Task: estimate the DFT (r2SCAN) result for cinnabar (mercuric sulfide) (P3221) (under +0.75% shear between [0001] and [1-100]).
Answer: calculated smallest direct gap 1.912 eV
In experiments on unstrained HgS (P3121), the band gap is 2.0 eV (red form).

Task: estimate the SevenNet-0 (machine-learned potential) result for AlBAsSb (R3m) (remark: doubtful: it relaxed to a cell whose proportions differ from the given one's by over 8%; without LO-TO splitting).
Answer: top optical phonon 567 cm⁻¹

Q: What does DFT (PBEsol) give for GaCoOsTi (F-43m) (constrained to the TiFeCoGa lattice)?
A: The lowest optical phonon at the zone centre (negative if imaginary) is 256.9 cm⁻¹.

Q: What does DFT (PBEsol) give for SnHf3O8 (I-42m)?
A: The static permittivity is 78.5.
In the lab, SnHf3O8 (alloy, Pbcn) shows a static permittivity of 13 (dielectric measurement).

Q: What does DFT-LDA give for Ti5MoN6 (P-3m1)?
A: The density of states within about 0.4 eV of the Fermi level is 0.481 states/eV per atom.

Q: What does DFT (PBEsol) give for LiZnNO4 (I-4)?
A: The elastic constant C33 is 102.1 GPa, the elastic constant C44 is 37.06 GPa, the Poisson's ratio (Hill average) is 0.325, the longitudinal speed of sound in a polycrystal is 6.089 km/s, the transverse speed of sound in a polycrystal is 3.099 km/s and the elastic Debye temperature is 474.1 K.

Q: What does PET-MAD-S 1.6 (machine-learned potential) give for K2SBr6 (Fm-3m)?
A: The energy of formation is -1.03 eV per atom.

Task: estimate the DFT (r2SCAN) result for Ca2NI (P63/mmc) (at 1 gigapascals).
Answer: change in volume -1.734 %

Q: What does SOGGA11 give for CaTaIr2Al (I-4m2) (on the lattice of CaZrIr2Al)?
A: The density of states within about 0.2 eV of the Fermi level is 0.683 states/eV per atom.

Task: estimate the DFT (r2SCAN) result for Cu2LuLaO2Te2 (P4mm).
Answer: elastic constant C13 53.23 GPa, elastic constant C33 99.55 GPa, elastic constant C44 0.53 GPa and Poisson's ratio (Hill average) 0.418

Task: estimate the DFT (PBEsol) result for Na2KCsTe2 (P-3m1) (remark: without LO-TO splitting).
Answer: top optical phonon 172 cm⁻¹

Q: What does DFT (r2SCAN) give for MgLa3O (Pm-3m)?
A: The shear modulus (Hill average) is 35.12 GPa, the Young's modulus (Hill average) is 87.70 GPa, the elastic constant C11 is 102.9 GPa, the elastic constant C12 is 35.67 GPa, the elastic constant C44 is 36.16 GPa and the Poisson's ratio (Hill average) is 0.248.